First-principles data

| formula | space group | system | functional | remark | result | expt. |
|---|---|---|---|---|---|---|
| Sn<sub>2</sub>S<sub>3</sub> | P-3m1, no. 164 | - | mBEEF | - | computed band gap 0.00 eV | Sn2S3 (Pnma): band gap 1.1 eV (single crystal, XPS and inverse photoemission) |
| BaAs<sub>2</sub>B<sub>2</sub>O<sub>7</sub> | R32, no. 155 | in the BaSb<sub>2</sub>B<sub>2</sub>O<sub>7</sub> lattice | PBEsol | without LO-TO splitting | highest zone-center phonon frequency 1179 cm⁻¹ | - |
| Pd<sub>2</sub>Tl<sub>3</sub> | P-3m1, no. 164 | (10-10) biaxial strain, ε<sub>∥</sub> = -2.4%, ε<sub>⊥</sub> = 0 | r2SCAN | - | density of states within about 0.2 eV of the Fermi level 0.265 states/eV per atom; energy relative to the unstrained cell 15.22 meV/atom; mean in-plane stress, positive in tension -4.973 GPa | - |
| Li<sub>2</sub>MgCl<sub>2</sub>Br<sub>2</sub> | Cmmm, no. 65 | - | PET-MAD-S 1.6 (machine-learned potential) | - | bulk modulus 25 GPa | - |
| ZrCuIn | F-43m, no. 216 | in the ZrAuIn lattice | MACE-MPA-0 (machine-learned potential) | without LO-TO splitting | highest zone-center phonon frequency 128 cm⁻¹ | - |
| K<sub>2</sub>HSI | P2<sub>1</sub>/m, no. 11 | - | HSE06 | - | computed smallest direct gap 4.613 eV | - |
| Cd<sub>3</sub>SnS<sub>3</sub>Se | R3m, no. 160 | - | PET-OMAD-S (machine-learned potential) | - | volume 21.3 Å³ per atom | - |
| Na<sub>4</sub>SiCN<sub>4</sub> | C2/m, no. 12 | - | PBEsol | - | volume 14.2 Å³ per atom | - |
| ordered LaCo<sub>4</sub>Al<sub>0.5</sub>Ga<sub>0.5</sub> | Immm, no. 71 | - | SevenNet-l3i5 (machine-learned potential) | doubtful: it relaxed to a cell whose proportions differ from the given one's by over 8% | formation energy -0.22 eV per atom | - |
| TaNbSi | Fmmm, no. 69 | - | HISS+SOC | - | volume 16.0 Å³ per atom | - |
| Sc<sub>3</sub>PdAl<sub>3</sub>Si<sub>2</sub> | P-62m, no. 189 | - | PBEsol | - | volume 16.8 Å³ per atom | - |
| Cu2CrInO4 | C2/m | - | r2SCAN | not the ground state | mean electron effective mass 0.59 electron masses | - |